When HfZr3O8 (space group Amm2) is calculated with DFT-PBE (remark: doubtful), the hole effective mass mh* harmonically averaged over directions is 1.624 m_e.
We ran DFT-PBEsol on AgLiTaNbO6 (space group R3) (-2% uniaxial strain along [0001]) (remark: doubtful: it includes the strain energy of another functional's geometry) and found that its E_strain is -1.134 meV/atom.
When CaMgNH (space group I-4m2) is calculated with PET-MAD-S 1.6 (machine-learned potential), the enthalpy of formation is -0.74 eV/atom.
When Sc2InN3 (space group P-3m1) (at 4.5 GPa) is calculated with DFT-PBE, the electron effective mass m* is 0.52 m_e.
When SrBi2TiO6 (space group R32) is calculated with BLYP, the electron effective mass m* is 1.02 m_e.
When SiGe (space group R-3m) (-0.75% biaxial strain in the (0001) plane) is calculated with GFN1-xTB (tight binding), the average volume per atom is 22.8 Å3/atom.
When HgBe7Te8 (space group Pm) is calculated with r2SCAN+D4, the hole effective mass mh* harmonically averaged over directions is 0.341 m_e.
We ran DFT (LDA) on Hg2Zn3SeTe4 (space group Imm2) (-1.5% biaxial strain in the (001) plane) (remark: doubtful) and found that its E_strain is 2.683 meV/atom.
When MgZrO3 (space group Cm) (-3.6% biaxial strain in the (001) plane) is calculated with DFT-r2SCAN, the maximum distance from Zr to its first-shell neighbors is 2.260 angstrom and the strain component in the direction normal to (001) is 3.159 %.
We ran DFT-PBE on CsPbClI2 (space group Pmmm) (at 3 GPa) and found that its unit-cell edge length a is 4.342 angstrom, its lattice parameter b is 5.486 angstrom, its c-axis length is 8.269 angstrom, its calculated density is 5.306 g/cc, its average nearest-neighbour interatomic distance is 3.158 angstrom and its shortest center-to-vertex distance in the Pb coordination polyhedron is 2.743 angstrom.
In experiments on HgO (Imm2), the volume is 16.13 Å³/atom (diffraction). We ran PBE+D3(BJ) on HgO (space group F-43m) (remark: doubtful) and found that its average volume per atom is 18.3 Å3/atom.
When Zn2HgSeTe2 (space group P3m1) is calculated with DFT-PBEsol (remark: doubtful), the elastic stiffness coefficient c44 is 17.46 GPa, the Poisson's ratio νH in the Hill approximation is 0.338, the longitudinal acoustic velocity (polycrystalline average) is 3.342 km/s, the polycrystalline transverse sound velocity is 1.652 km/s and the θD^el is 181.3 K.
Experimentally, TiYO3 (Pnma) at ambient pressure has a volume of 11.47 Å³/atom (127 K, diffraction). We ran DFT-PBE on TiYO3 (space group P3m1) (at 5 GPa) and found that its average volume per atom is 11.7 Å3/atom.
We ran DFT-r2SCAN on K3TaBi2O9 (space group P4/mmm) (on the lattice of K3TaNb2O9) (remark: doubtful) and found that its N(E) within ~0.4 eV of EF is 0.070 states/eV per atom.
When CaHf2O5 (space group Cmcm) is calculated with DFT (LDA) (remark: doubtful), the hole effective mass mh* harmonically averaged over directions is 1.473 m_e.
When Ba3Al3SiGe2 (space group R32) (+1.5% biaxial strain in the (0001) plane) is calculated with DFT-PBE, the unit-cell edge length a is 7.681 angstrom, the c-axis length is 15.40 angstrom, the calculated density is 4.219 g/cc, the average nearest-neighbour interatomic distance is 2.900 angstrom, the shortest center-to-vertex distance in the Si coordination polyhedron is 2.526 angstrom and the maximum distance from Si to its first-shell neighbors is 2.526 angstrom.